DFT results

formula; space group; case; theory; remark; result; experimental value
Cd1 O2 Sn1; P4mm; -; DFT-LDA; doubtful: the cell is unstable against strain in DFT; "single-crystal elastic constant C11 47.30 GPa; single-crystal elastic constant C12 79.32 GPa; single-crystal elastic constant C13 22.51 GPa; single-crystal elastic constant C33 30.97 GPa; single-crystal elastic constant C44 -19.42 GPa"; -
Ag1 B1 Pt3; P6/mmm; -; PET-OMat-S (machine-learned potential); -; "single-crystal elastic constant C11 266.0 GPa; single-crystal elastic constant C12 152.2 GPa; single-crystal elastic constant C13 99.33 GPa; single-crystal elastic constant C33 400.4 GPa; single-crystal elastic constant C44 -6.00 GPa"; -
Ge1 N2 Sr1; P4/nmm; -; AM05; -; "single-crystal elastic constant C11 153.3 GPa; single-crystal elastic constant C12 170.9 GPa; single-crystal elastic constant C13 55.66 GPa; single-crystal elastic constant C33 194.9 GPa; single-crystal elastic constant C44 59.08 GPa"; -
Ge1 Ti1; Pm-3m; -; GGA-PBEsol; doubtful: the cell is unstable against strain in DFT; "single-crystal elastic constant C11 -32.75 GPa; single-crystal elastic constant C12 205.0 GPa; single-crystal elastic constant C44 -121.0 GPa"; -
In1 Sb1 Sn2; Fm-3m; -; PET-OMAD-S (machine-learned potential); -; "single-crystal elastic constant C11 43.08 GPa; single-crystal elastic constant C12 56.35 GPa; single-crystal elastic constant C44 16.21 GPa"; -
Mo; Fm-3m; -; r²SCAN+rVV10; doubtful: the cell is unstable against strain in DFT; "single-crystal elastic constant C11 96.55 GPa; single-crystal elastic constant C12 338.6 GPa; single-crystal elastic constant C44 -27.67 GPa"; -
stannic oxide (SnO2); P42/nmc; -; SevenNet-l3i5 (machine-learned potential); doubtful: the cell is unstable against strain in DFT; "single-crystal elastic constant C11 239.7 GPa; single-crystal elastic constant C12 243.8 GPa; single-crystal elastic constant C13 63.33 GPa; single-crystal elastic constant C33 168.4 GPa; single-crystal elastic constant C44 -41.09 GPa"; -
body-centered cubic metallic lead; -; -; SevenNet-l3i5 (machine-learned potential); doubtful: the cell is unstable against strain in DFT; "single-crystal elastic constant C11 32.67 GPa; single-crystal elastic constant C12 36.75 GPa; single-crystal elastic constant C44 5.73 GPa"; -
H2 Rb1 Tl1; P4/mmm; on the lattice of CsRbH2; GGA-PBEsol; -; "single-crystal elastic constant C11 33.27 GPa; single-crystal elastic constant C12 -3.38 GPa; single-crystal elastic constant C13 -5.21 GPa; single-crystal elastic constant C33 40.99 GPa; single-crystal elastic constant C44 -10.83 GPa"; -
platinum (Pt); -; -; GFN1-xTB (tight binding); -; "single-crystal elastic constant C11 197.1 GPa; single-crystal elastic constant C12 190.4 GPa; single-crystal elastic constant C44 -16.80 GPa"; C11 346.7 GPa (cubic, single crystal), C12 245.8 GPa (single crystal, 300 K, inelastic X-ray scattering), C44 76.5 GPa (fcc)
Na3N; P63/mmc; -; CHGNet 0.3.0 (machine-learned potential); doubtful: the cell is unstable against strain in DFT; "single-crystal elastic constant C11 41.55 GPa; single-crystal elastic constant C12 58.03 GPa; single-crystal elastic constant C13 29.16 GPa; single-crystal elastic constant C33 91.65 GPa; single-crystal elastic constant C44 18.35 GPa"; -
Au1 Mn4 Zn3; P4/mmm; -; MACE-MPA-0 (machine-learned potential); -; "single-crystal elastic constant C11 103.7 GPa; single-crystal elastic constant C12 106.0 GPa; single-crystal elastic constant C13 100.2 GPa; single-crystal elastic constant C33 131.9 GPa; single-crystal elastic constant C44 89.59 GPa"; -
Ti1 Zn1 Zr2; R-3m; -; SevenNet-l3i5 (machine-learned potential); -; "single-crystal elastic constant C11 123.1 GPa; single-crystal elastic constant C12 90.32 GPa; single-crystal elastic constant C13 80.81 GPa; single-crystal elastic constant C33 132.8 GPa; single-crystal elastic constant C44 7.05 GPa; highest Gamma-point phonon wavenumber of the calculated cell 190.3 1/cm"; -
Cu1 Ta1; P4/nmm; -; PET-MAD-S 1.6 (machine-learned potential); -; "single-crystal elastic constant C11 171.6 GPa; single-crystal elastic constant C12 193.2 GPa; single-crystal elastic constant C13 118.2 GPa; single-crystal elastic constant C33 285.2 GPa; single-crystal elastic constant C44 56.48 GPa"; -
ordered PbHf0.5Ti0.5O3; P4mm; -; MACE-MPA-0 (machine-learned potential); -; "single-crystal elastic constant C11 240.1 GPa; single-crystal elastic constant C12 75.09 GPa; single-crystal elastic constant C13 80.36 GPa; single-crystal elastic constant C33 104.1 GPa; single-crystal elastic constant C44 -127.2 GPa"; -
face-centered cubic niobium metal; -; -; r2SCAN meta-GGA; doubtful: the cell is unstable against strain in DFT; "single-crystal elastic constant C11 -18.54 GPa; single-crystal elastic constant C12 263.2 GPa; single-crystal elastic constant C44 -43.32 GPa"; -
Ag1 K5 S3; P-62m; -; GGA-PBEsol; doubtful: the cell is unstable against strain in DFT; "single-crystal elastic constant C11 31.91 GPa; single-crystal elastic constant C12 28.79 GPa; single-crystal elastic constant C13 0.20 GPa; single-crystal elastic constant C33 27.15 GPa; single-crystal elastic constant C44 -11.91 GPa"; -
cobalt metal (Co); I4/mmm; -; SevenNet-l3i5 (machine-learned potential); doubtful: the cell is unstable against strain in DFT; "single-crystal elastic constant C11 123.2 GPa; single-crystal elastic constant C12 165.1 GPa; single-crystal elastic constant C13 136.9 GPa; single-crystal elastic constant C33 166.4 GPa; single-crystal elastic constant C44 136.1 GPa"; -
Be1 La2 Sb2 Te1; P-6m2; -; GGA-PBE; doubtful: the cell is unstable against strain in DFT; "single-crystal elastic constant C11 42.11 GPa; single-crystal elastic constant C12 24.13 GPa; single-crystal elastic constant C13 29.10 GPa; single-crystal elastic constant C33 77.52 GPa; single-crystal elastic constant C44 -6.94 GPa"; -
Si5 Ta3; P4/mmm; -; PET-OMAD-S (machine-learned potential); -; "single-crystal elastic constant C11 103.1 GPa; single-crystal elastic constant C12 271.8 GPa; single-crystal elastic constant C13 157.7 GPa; single-crystal elastic constant C33 210.9 GPa; single-crystal elastic constant C44 71.38 GPa"; -
Hf1 Mn1; P-6m2; -; MACE-MPA-0 (machine-learned potential); "not the ground state; doubtful: it relaxed to a cell whose proportions differ from the given one's by over 8%"; "single-crystal elastic constant C11 122.7 GPa; single-crystal elastic constant C12 147.2 GPa; single-crystal elastic constant C13 48.00 GPa; single-crystal elastic constant C33 139.4 GPa; single-crystal elastic constant C44 45.74 GPa"; -
LuSbN2F2; P-4m2; -; PET-MAD-S 1.6 (machine-learned potential); -; "single-crystal elastic constant C11 240.5 GPa; single-crystal elastic constant C12 122.1 GPa; single-crystal elastic constant C13 51.09 GPa; single-crystal elastic constant C33 164.4 GPa; single-crystal elastic constant C44 -32.76 GPa"; -
Ni1 Pt1 Se2; P-3m1; -; MACE-MPA-0 (machine-learned potential); -; "single-crystal elastic constant C11 115.6 GPa; single-crystal elastic constant C12 124.6 GPa; single-crystal elastic constant C13 87.81 GPa; single-crystal elastic constant C33 196.8 GPa; single-crystal elastic constant C44 -0.61 GPa"; -
PbGe3SSe3; R3m; -; SevenNet-0 (machine-learned potential); doubtful: it relaxed to a cell whose proportions differ from the given one's by over 8%; "single-crystal elastic constant C11 55.29 GPa; single-crystal elastic constant C12 24.62 GPa; single-crystal elastic constant C13 19.83 GPa; single-crystal elastic constant C33 27.29 GPa; single-crystal elastic constant C44 1.79 GPa"; -
OsCo; Pm-3m; -; GGA-PBEsol; doubtful: the cell is unstable against strain in DFT; "single-crystal elastic constant C11 218.4 GPa; single-crystal elastic constant C12 391.7 GPa; single-crystal elastic constant C44 230.4 GPa"; -
Au1 In1; P4/mmm; started as Cmmm; r²SCAN+rVV10; -; "single-crystal elastic constant C11 105.4 GPa; single-crystal elastic constant C12 83.72 GPa; single-crystal elastic constant C13 78.67 GPa; single-crystal elastic constant C33 150.9 GPa; single-crystal elastic constant C44 15.41 GPa; ΔE relative to P4/mmm 1.84 meV/atom"; -
N2 Rb2 Te1 Zn3; P6/mmm; -; MACE-MPA-0 (machine-learned potential); -; "single-crystal elastic constant C11 67.65 GPa; single-crystal elastic constant C12 56.13 GPa; single-crystal elastic constant C13 10.65 GPa; single-crystal elastic constant C33 40.92 GPa; single-crystal elastic constant C44 -0.53 GPa"; -
barium zirconium trisulfide (BaZrS3); P63/mmc; -; GGA-PBEsol; doubtful: the cell is unstable against strain in DFT; "single-crystal elastic constant C11 83.66 GPa; single-crystal elastic constant C12 34.04 GPa; single-crystal elastic constant C13 13.50 GPa; single-crystal elastic constant C33 119.6 GPa; single-crystal elastic constant C44 -12.92 GPa"; -
Co1 Cu1 Pt1 Ti1; P4mm; -; PET-OMat-S (machine-learned potential); -; "single-crystal elastic constant C11 135.4 GPa; single-crystal elastic constant C12 217.7 GPa; single-crystal elastic constant C13 149.6 GPa; single-crystal elastic constant C33 252.6 GPa; single-crystal elastic constant C44 72.19 GPa"; -
In1 Li1 Sn1; P63/mmc; -; PET-OMAD-S (machine-learned potential); -; "single-crystal elastic constant C11 46.19 GPa; single-crystal elastic constant C12 58.84 GPa; single-crystal elastic constant C13 19.32 GPa; single-crystal elastic constant C33 77.45 GPa; single-crystal elastic constant C44 9.23 GPa"; -
ordered HfSn0.75Ge0.25; P-43m; -; MACE-MPA-0 (machine-learned potential); -; "single-crystal elastic constant C11 48.34 GPa; single-crystal elastic constant C12 65.99 GPa; single-crystal elastic constant C44 -23.15 GPa"; -
sodium bromide (NaBr); Pm-3m; -; revPBE; -; "single-crystal elastic constant C11 57.36 GPa; single-crystal elastic constant C12 0.00 GPa; single-crystal elastic constant C44 -2.05 GPa"; -